InBiTa2O8 (P-1), under biaxial strain of -0.8% in the (001) plane | DFT (r2SCAN) (remark: without LO-TO splitting) | highest optical phonon frequency at Γ 871 1/cm
MgLaCu2P2 (P-3m1) | DFT-PBEsol | volumetric mass density 5.727 g/cc | mean NN distance 2.506 Å | lattice constant a 3.972 Å | c lattice constant 7.473 Å | avg. NN distance at the Cu site (7 neighbors) 2.633 Å
CsInBr3 (Imm2), (001) plane strained biaxially by -4.5%, remaining dimensions unchanged | DFT (r2SCAN) | lowest zone-centre optic mode frequency (negative when imaginary) 19.91 1/cm | average ε_∞ 3.018 | long-wavelength index of refraction (isotropic average) 1.737
LuZn2SbSO5 (P1) | PBE0 | computed minimum direct band gap 3.452 eV
15R-silicon carbide, under biaxial strain of -0.8% in the (11-20) plane | non-SCC DFTB (tight binding) (remark: without LO-TO splitting) | highest optical phonon frequency at Γ 855 1/cm [lab value: unstrained SiC (15R, R3m): highest zone-centre phonon 965 cm⁻¹ (Raman)]
Rb2N3I (P4/mbm) | PET-MAD-S 1.6 (machine-learned potential) | volume per atom 26.6 Å³/atom
Sc2SiO5 (scandium oxyorthosilicate) (Cmc21) | hybrid DFT (HSE06) | computed VBM–CBM gap 5.96 eV
wurtzite indium nitride, under +1.8% shear between [1-100] and [11-20] | hybrid DFT (HSE06) | computed minimum direct band gap 0.648 eV [lab value: unstrained InN (P63mc): band gap 0.69 eV]
MgRuGa (Pmmm), under biaxial strain of +2.4% in the (100) plane | DFT-PBEsol | volume per atom 18.4 Å³/atom
TiAu4 (I4/m), -1.5% uniaxial deformation along [100] | DFT (r2SCAN) (remark: without LO-TO splitting) | highest optical phonon frequency at Γ 201 1/cm
ScAlN2 (P4/mmm), at 8 GPa | DFT (r2SCAN) | volume per atom 9.7 Å³/atom
Ti3Ir2Ga3 (P-62m) | BEEF-vdW | mean density of states in a window of roughly ±0.2 eV centred on E_F 0.461 states/eV per atom
NaCdPS4 (I-4) | MACE-MPA-0 (machine-learned potential) | isotropic shear modulus μ (Hill approximation) 5.52 GPa | VRH-averaged elastic modulus E 15.36 GPa | elastic stiffness constant C11 35.04 GPa | elastic stiffness constant C12 17.43 GPa | elastic stiffness constant C13 20.41 GPa | elastic stiffness constant C33 28.98 GPa
CaYPt2 (Amm2) | DFT (r2SCAN) | lattice constant a 4.318 Å | b-axis length 3.887 Å | c lattice constant 10.67 Å | volumetric mass density 9.627 g/cc | mean NN distance 2.867 Å
BiSeI (bismuth selenoiodide) (C2/m) | MS-PBEl (remark: doubtful: it includes the strain energy of another functional's geometry) | enthalpy of formation -0.35 eV per atom [lab value: BiSeI (Pnma): formation enthalpy -103 kJ/mol (at 298 K, by electromotive force measurements)]
Ag4S3O3 (P1), +2% biaxial strain in the (100) plane, other dimensions held | hybrid DFT (HSE06) | computed minimum direct band gap 0.900 eV
V2Pt (Fmmm) | DFT-PBEsol | enthalpy of formation -0.35 eV per atom
Nb2InC (niobium indium carbide) (R-3m) | MACE-MPA-0 (machine-learned potential) | enthalpy of formation -0.45 eV per atom
Si (Ia-3), +3% uniaxial strain along [001] | MACE-MPA-0 (machine-learned potential) | lowest zone-centre optic mode frequency (negative when imaginary) 117.6 1/cm
SnGe7C2 (I-4m2), under biaxial strain of -1% in the (100) plane | DFT-PBEsol (remark: without LO-TO splitting) | highest optical phonon frequency at Γ 500 1/cm
delafossite PdCoO2 (R-3m), +1.5% uniaxial strain along [1-100] | DFT (r2SCAN) | lowest zone-centre optic mode frequency (negative when imaginary) 161.7 1/cm
AgCoS2 (C2/m) | optB88-vdW | frequency of the highest optical mode at Γ in the computed cell 395.6 1/cm
GaTaO4 (gallium tantalate) (C2/m) | DFT-PBEsol | average ε_∞ 4.276 | long-wavelength index of refraction (isotropic average) 2.068
LaSF (lanthanum fluorosulfide) (P63/mmc) | DFT (r2SCAN) | lowest zone-centre optic mode frequency (negative when imaginary) 84.27 1/cm | κ_l,avg (300 K) 4.465 W/mK | basal-plane (⊥ c) lattice thermal conductivity at T = 300 K 4.856 W/mK | c-axis lattice thermal conductivity at 300 K 3.683 W/mK | average κ_L at 300 K (isotopically pure) 4.470 W/mK
PtCu4 (I4/m) | DFT-PBEsol | lowest zone-centre optic mode frequency (negative when imaginary) 135.8 1/cm
Sr2HfO4 (Pbam), under biaxial strain of +3% in the (001) plane | PET-OMat-S (machine-learned potential) | lowest zone-centre optic mode frequency (negative when imaginary) 53.53 1/cm
Ag2In2Se3S (Pm), under uniaxial strain of +2% in the [010] direction, other dimensions fixed | DFT (r2SCAN) | computed VBM–CBM gap 0.00 eV
Lu5ScBi3Te3 (Cm) | DFT (r2SCAN) | avg. distance from Sc to its 6 NNs 3.012 Å | avg. distance from Lu to its 6 NNs 3.053 Å
Cd3HgSe2Te2 (P3m1) | PET-OMat-S (machine-learned potential) (remark: without LO-TO splitting) | highest optical phonon frequency at Γ 174 1/cm
BaSr5Mg2Ag4 (I4/mmm) | HISS | volume per atom 34.2 Å³/atom
CdZn3Se3Te (Pmm2), -1.2% uniaxial deformation along [010] | Stillinger-Weber (force field) (remark: without LO-TO splitting) | highest optical phonon frequency at Γ 321 1/cm
MgLa2Y (P4mm) | TPSS | mean density of states in a window of roughly ±0.2 eV centred on E_F 1.313 states/eV per atom | ⟨v_F⟩ 2.691 10⁵ m/s